Calculated properties

| Formula | Space group | Case | Method | Remark | Computed VBM–CBM gap [eV] | measured |
|---|---|---|---|---|---|---|
| tetragonal Pb2CsBr5 | I4/mcm | geometry optimized at the r²SCAN+rVV10 level | HISS | - | 4.19 | optical gap 3.26 eV (tetragonal, powder, UV-visible absorption spectroscopy) |
| trigonal barium magnesium niobate | P-3m1 | - | r2SCAN+rVV10 | - | 3.30 | - |
| monoclinic MoCeO4Cl | Pc | lattice parameters and atomic positions from r2SCAN+U | mTASK | - | 0.64 | - |
| gadolinium gallium garnet (Gd3Ga5O12) | - | at the r²SCAN equilibrium geometry | B3LYP | - | 5.51 | band gap 5.66 eV (single crystal, spectroscopic ellipsometry and transmittance) |
| Tm2S3 | Ia-3 | on the r2SCAN structure | r2SCAN0 | 4f levels left out | 4.12 | Tm2S3 (cubic): band gap 2.43 eV |
| AgSbO3 | Fd-3m | - | LDA | - | 0.33 | band gap 2.3 eV (powder, spectroscopic ellipsometry) |
| 2H-molybdenum diselenide | - | - | B3LYP | it relaxed far from the starting structure | 2.15 | band gap 1.14 eV (2H, single crystal, 300 K, photoluminescence) |
| antifluorite lithium sulfide | Fm-3m | - | r2SCAN | - | 3.88 | - |
| K2EuGeSe5 | P21/c | - | vdW-DF2 | it relaxed far from the starting structure | 0.00 | band gap 1.84 eV (monoclinic) |
| tetragonal perovskite barium titanate | - | at the r²SCAN equilibrium geometry | HSE06 with spin-orbit coupling | - | 3.31 | band gap 3.25 eV |
| hexagonal lanthanum bromide | - | - | PBE0 | - | 5.38 | optical gap 5.4 eV (10 K, synchrotron luminescence excitation spectra) |
| monoclinic In2Na2GeS6 | Cc | - | r2SCAN | - | 2.79 | band gap 3.17 eV (powder, 298 K, UV-vis diffuse reflectance) |
| defect chalcopyrite CdGa2S4 | I-4 | - | r2SCAN-L | - | 2.47 | band gap 3.44 eV (single crystal, photoelectric measurements) |
| monoclinic sodium antimony disulfide | C2/c | at the r²SCAN equilibrium geometry | an optimally tuned hybrid with spin-orbit coupling | - | 1.77 | optical gap 1.73 eV (at room temperature, by diffuse reflectance, on a powder) |
| orthorhombic LaFeO3 | Pnma | - | r2SCAN0 | - | 5.11 | - |
| hexagonal V6BaO11 | P63/mmc | - | PBE | - | 0.00 | - |
| orthorhombic lead tetraborate | Pmn21 | - | HSEsol | - | 5.52 | - |
| Magnéli phase tetravanadium heptoxide | - | - | r2SCANh | - | 0.96 | band gap 0.15 eV |
| orthorhombic VNa3B6O13 | P212121 | at the r²SCAN equilibrium geometry | HSE06 with spin-orbit coupling | - | 5.17 | - |
| calcite-type gallium borate | - | at the r²SCAN equilibrium geometry | HSE06 with spin-orbit coupling | - | 6.25 | - |
| tetragonal strontium carbide | - | - | B3LYP | - | 3.61 | - |
| CsCl-type ammonium chloride | P-43m | - | BEEF-vdW | - | 4.90 | - |
| hübnerite (manganese tungstate) | - | lattice parameters and atomic positions from r2SCAN+U | PBE0 | - | 4.11 | - |
| Rb4Ge(P2Se6)2 | Pca21 | on the r2SCAN+rVV10 structure | r2SCAN with spin-orbit coupling | - | 1.64 | Rb4Ge(P2Se6)2 (orthorhombic): band gap 2.0 eV |